Within WC, InBi (F-43m) is found to have a computed band gap of 0.00 eV. The (11-20) surface of InAu2Bi (P-6m2) (8.8 Å film) was studied in PW91, where its computed band gap equals 0.00 eV. Within HSE06@PBE, the (010) surface of GaAlAs2 (Cm) (8.0 Å film) is found to have a computed band gap of 1.68 eV. Within DFT (PBE), the (110) surface of AlSb (F-43m) (17.6 Å film) is found to have a computed band gap of 0.70 eV. Experiment gives bulk AlSb (sphalerite, F-43m) a band gap of 1.6 eV (298 K). the (001) Si2C surface (Fd-3m, no. 227) (6.1 Å thick film) was studied in DFT (r2SCAN), where its computed band gap equals 0.00 eV. Within hybrid DFT (HSE06), Al3As2Sb (Imm2, no. 44) is found to have a computed band gap of 1.73 eV. Within DFT (PBE), NbMoN2 (P-6m2) is found to have a computed band gap of 0.00 eV. the (100) rutile GeO2 surface (P42/mnm, no. 136) (11.1 Å thick film) was studied in DFT (r2SCAN), where its computed band gap equals 2.72 eV. In the lab, bulk GeO2 (rutile, P42/mnm) shows a band gap of 4.6 eV (single crystal, spectroscopic ellipsometry).